- PdPtTe4, (110)-cut slab, thickness ≈ 12 Å, indices referred to the ordered cell: PBEsol lattice constant a 7.002 Å, lattice constant b 10.99 Å, mean distance to the nearest neighbour 2.615 Å, height between the outermost atoms 11.14 Å
- tetragonal Ga2AgRhLa in P4/nmm: PET-OMAD-S (machine-learned potential) shear modulus (Hill average) 18.11 GPa, Young's modulus (Hill average) 50.57 GPa, elastic constant C11 103.0 GPa, elastic constant C12 76.60 GPa, elastic constant C13 71.04 GPa, elastic constant C33 92.15 GPa
- tetragonal PtCoSr2N in P4/mmm: MGGAC density of states within about 0.4 eV of the Fermi level 0.403 states/eV per atom
- roquesite (copper indium sulfide): r²SCAN+SOC formation energy -0.66 eV per atom [measured: formation enthalpy -221.7 kJ/mol]